Simulation summary

With HSE, we obtain for the point defect P_O in H2MnOCl2 [Pnma, #62] (12.5% P substitution) (remark: doubtful: the result may have an error that comes from the set-up or the analysis) a largest single-site spin moment (m_max) of 4.415 μB.
Calculations on SrRuCoO6 [P312] with r²SCAN yield a largest single-site spin moment (m_max) of 1.146 μB.
With rVV10, we obtain for a sheet of AgCrP2S6 [P2/c] (2 layers) (remark: not the ground state) a largest single-site spin moment (m_max) of 2.760 μB.
Calculations on a sheet of MnTa2F12 [P-1] (2 layers) with r²SCAN+rVV10 yield a largest single-site spin moment (m_max) of 4.422 μB.
Experimentally, MnGa2O4 (spinel, Fd-3m) has an ordered moment of 3.6 μB (for Mn, Mn2+ on tetrahedral A sites, neutron diffraction). With r²SCAN, we obtain for MnGa2O4 (manganese gallate) [I-4, #82] a largest single-site spin moment (m_max) of 4.244 μB.
With GGA-PBEsol, we obtain for the point defect Sn_Ta in Ba3CoTa2O9 (barium cobalt tantalate) [P-3m1, #164] (substituted fraction x = 1/4) a largest single-site spin moment (m_max) of 2.775 μB.
With HSE, we obtain for the (10-10) surface of Mn2AlO6 [P-31m] (8.1 Å film) a largest single-site spin moment (m_max) of 2.639 μB.
As measured, LaFeO3 (Pnma) has an ordered moment of 4.65 μB (for Fe, 43 K, neutron powder diffraction). With HSEsol, we obtain for LaFeO3 (lanthanum orthoferrite) [Pnma, #62] a largest single-site spin moment (m_max) of 4.115 μB.
Calculations on the (10-10) surface of Li3CeBi2 [P-3m1] (12.1 Å film) with PBEsol+SOC yield a largest single-site spin moment (m_max) of 0.900 μB and a maximum absolute local orbital moment of 0.848 μB.
Calculations on the point defect V_S⁰ (site 1 of 8) in TiZrHf2S8 [P3m1, #156] (supercell size: 36 atoms) with LDA yield a largest single-site spin moment (m_max) of 0.000 μB.
With PBEsol+SOC, we obtain for AlNdH6 (11-20) [R-3m, #166] (6.3 Å thick film) a largest single-site spin moment (m_max) of 2.827 μB.
Calculations on NpSeO5 [P2_1/m, #11] with HSE06+D3(BJ) yield a largest single-site spin moment (m_max) of 0.830 μB.
Experimentally, CuWO4 (P-1) has an ordered moment of 0.67 μB (for Cu). With HSEsol, we obtain for monoclinic wolframite-type CuWO4 [P2/c] (remark: not the ground state) a largest single-site spin moment (m_max) of 0.782 μB.
With LDA, we obtain for MnSrTeO6 [P312, #149] a largest single-site spin moment (m_max) of 2.627 μB.
With GGA-PBEsol, we obtain for NiRb2Cl5 (100) [I4mm, #107] (17.6 Å thick film) a largest single-site spin moment (m_max) of 0.656 μB.
Calculations on Rb2VF2Cl4 [C2/m] with r²SCAN+D3(BJ)-ATM yield a largest single-site spin moment (m_max) of 0.799 μB.